Calculated properties

Crystal; Space group; Case; experiment; Theory; Volume per atom [Å^3/atom]
CrSn8Y2; P4/mmm; -; -; DFT (PBE); 25.4
In7GaWSe7; P3m1; -; -; vdW-DF-C09; 26.8
AgAuCd2Sb2; R3m; -; -; DFT (PBE); 24.8
double perovskite Ba2CaO6Te; -; pressurized to 12 GPa; -; DFT (PBE); 13.9
ZnSiO3; R32; -1% biaxial strain in the (0001) plane; unstrained ZnSiO3 (C2/c): volume 11.05 Å³/atom (diffraction); DFT (PBE); 9.1
GaIn3P4; P-43m; -; -; DFT-LDA; 23.4
HfO8TiZr2; P2; -; -; PET-OMAD-S (machine-learned potential); 13.4
AgCl6Cs2Y; Fm-3m; +2% equibiaxial strain in (001); -; DFT (PBEsol); 30.1
CdCoO2; P-4m2; ε_[110] = -0.5%, uniaxial; -; MACE-MPA-0 (machine-learned potential); 14.4
PbO; Cmce; -; PbO (P4/nmm): volume 19.64 Å³/atom (diffraction); DFT-LDA; 17.7
GeO8Si2Sn; I-4m2; -; -; DFT (PBE); 10.5
θ-TaN; P-6m2; +1.5% biaxial strain in the (0001) plane; unstrained TaN (P-6m2): volume 10.78 Å³/atom (diffraction); DFT-LDA; 10.7